Simulation summary

NiAuIn₄ [P4/mmm, #123] by r2SCAN => a 4.435 Å, lattice parameter c 6.572 Å, crystal density 9.185 g/cc, mean nearest-neighbor separation 2.709 Å
C5H10N2Se2 [C2/c] by r2SCAN+D3(BJ) => conduction-band effective mass 2.21 m0
La2NiIn4Ge2 [I4/mmm] by PBEsol => DOS near EF (about ±0.2 eV) 0.398 states/eV per atom
AlB2-type VB₂, -1.6% biaxial strain parallel to (0001) by r2SCAN => DOS near EF (about ±0.2 eV) 0.383 states/eV per atom, Fermi-surface average of vF 5.116 10⁵ m/s, strain energy Es 10.08 meV/atom, average of the two in-plane principal stresses (tension taken as positive) -13.28 GPa
Ba₂Y₂O₅ [C2/m, #12], lattice fixed to that of Ba₂Sc₂O₅ by PBEsol => median ħω of optical transitions 8.473 eV
Hg₅STe₄ [Imm2, #44], (010) in-plane biaxial strain of +3%, no out-of-plane cell relaxation by Stillinger-Weber (force field) => strain energy Es 17.68 meV/atom, average of the two in-plane principal stresses (tension taken as positive) 2.821 GPa
Hf2PtSe4Te2 [Cm] by HSE06+D3(BJ) => calculated minimum direct band gap 1.030 eV
Mn2Rh3As [P-3m1] by PBEsol+SOC => DOS near EF (about ±0.2 eV) 0.688 states/eV per atom, maximum site-projected spin moment 3.692 Bohr magnetons, maximum magnitude of the site-projected orbital moment 0.023 Bohr magnetons
B₂Al₅As₄P₃ [R3m, #160] by PBEsol => hole effective mass (harmonic mean over directions) 0.331 m0
Y₂Co₄SiGe [Amm2, #38], collinear AFM, moments changing sign from one (100) plane to the next by HSE06 => DOS near EF (about ±0.4 eV) 0.401 states/eV per atom, maximum site-projected spin moment 1.596 Bohr magnetons
PbGe2Si5 [Pmm2] by TASK => calculated minimum direct band gap 0.557 eV
Cd₂Be₄Se₃Te₃ [P3m1, #156], +1.6% biaxial strain parallel to (0001) by GAM => strain energy Es 3.067 meV/atom, average of the two in-plane principal stresses (tension taken as positive) 1.373 GPa
YbNi₂As₂ [I4/mmm, #139], -1% biaxial strain parallel to (100) by HSE06 => DOS near EF (about ±0.2 eV) 0.345 states/eV per atom, strain energy Es 2.377 meV/atom, average of the two in-plane principal stresses (tension taken as positive) -2.458 GPa
Nb₆WPd [I4/mmm, #139] by HISS => mean atomic volume 17.1 A^3/atom
BaCu₂O₂ [I4₁/amd, #141] by PET-MAD-S 1.6+D3(BJ) (machine-learned potential) => mean atomic volume 16.2 A^3/atom; vs lab value: volume = 16.48 Å³/atom (diffraction)
LaSiO [R-3m, #166] by r2SCAN => calculated minimum direct band gap 0.864 eV